Computed values

B2SiV5 (#140), uniaxially strained by +1% along [001] by PBEsol → DOS near E_F (about ±0.4 eV) 0.472 states/eV per atom, strain energy E_s 1.240 meV atom⁻¹, uniaxial stress (tension positive) 3.715 GPa
β-Li3O4V, -0.75% (001) biaxial strain by PBEsol → longest V bond length in the first coordination shell 1.719 Å, lattice strain Δd/d_0 of the (001) planes 0.695 %
Al2CoCu (#225), same cell size and shape as IrCoAl2 by LDA → net magnetization 0.00 μB/atom
Zr2OsCu (P4/mmm), -1.6% uniaxial strain along [110] by PBE → average volume per atom 17.6 Å3/atom
CoNi3Si8 (#65) by PET-OMat-S (machine-learned potential) → average volume per atom 13.1 Å3/atom
tetragonal ClOY, +1.5% (110) biaxial strain by PBE → unit cell dimension a 3.922 Å, cell parameter along the c axis 6.858 Å, ρ 4.419 g/cm3, mean nearest-neighbour distance 2.530 Å, distance from oxygen to the closest atom in its first coordination shell 2.256 Å, longest O bond length in the first coordination shell 2.256 Å; vs measured: unstrained ClOY (PbFCl type, P4/nmm): a = 3.89, c = 6.59 Å
CSi (#166), +1.6% strain along the [11-20] axis, no transverse cell relaxation by MEAM (force field) (remark: without LO-TO splitting) → highest Γ-point phonon frequency 1494 1/cm; vs measured: unstrained CSi (3C (zinc blende), F-43m): highest zone-centre phonon = 797.5 cm⁻¹ (292 K, FTIR reflectance)
CrNbSe2 (#187), (10-10)-plane biaxial strain: +2%, cell clamped out of plane by PBEsol (remark: not the ground state; doubtful) → net magnetization 1.07 μB/atom
CoFePd (#25) by PBEsol → average volume per atom 12.3 Å3/atom
O6Pb2TiZr (#123), same cell size and shape as Ba2ZrTiO6 by r2SCAN → calculated bandgap energy 2.69 eV
FeNaO2 (#12) by PBE (remark: doubtful) → highest spin magnetic moment among all atomic sites 3.625 Bohr magnetons; vs measured: FeNaO2 (β, Pna21): ordered moment = 4.2 μB (for Fe, 290 K)
InTe, nanosheet by PBE → electron affinity (EA) 3.78 eV
W2MoS4Se2 (Cm) by PBE+D3(BJ) → hole effective mass m_h* harmonically averaged over directions 0.732 m0
CHf2N2Zr2 (#160), +1.5% (0001) biaxial strain by PW91 → DOS near E_F (about ±0.2 eV) 0.439 states/eV per atom
CaCu3O12Pt4 (#204), same cell size and shape as CaCu3Mn4O12 by PBE → highest spin magnetic moment among all atomic sites 0.511 Bohr magnetons
C2SiZr (#186) by MACE-MPA-0 (machine-learned potential) → incompressibility 147 GPa
CSi2 (#8) by PBEsol → DOS near E_F (about ±0.4 eV) 0.159 states/eV per atom
cubic F2Sr (#225), -1.6% (110) biaxial strain by PBE → hole effective mass m_h* harmonically averaged over directions 2.172 m0
B2 NiAl (Pm-3m) by r2SCAN (remark: doubtful: it includes the strain energy of another functional's geometry) → relative total energy (Amm2 phase taken as zero) -213.5 meV atom⁻¹
wurtzite BeO, -1% (0001) biaxial strain by PBEsol → strain energy E_s 2.483 meV atom⁻¹, average in-plane stress (tensile positive) -5.496 GPa
GeSe12Si2Sn3 (#1) by PBE → ρ 4.330 g/cm3, mean nearest-neighbour distance 2.410 Å, unit cell dimension a 6.261 Å, unit-cell edge length b 7.477 Å, cell parameter along the c axis 11.74 Å, avg. 1NN shell distance (Se site) 2.442 Å
BaHfO6SrZr (#166), uniaxially strained by +1% along [1-100] by PET-MAD-S 1.6 (machine-learned potential) → strain energy E_s 1.007 meV atom⁻¹, uniaxial stress (tension positive) 2.269 GPa
BiSbTe3, nanosheet, under an in-plane biaxial strain of +1% by PBE0@PBE (remark: doubtful) → electron affinity (EA) 4.00 eV
Al2BaO6Ti (#123) by PBEsol → formation energy per atom -2.70 eV/atom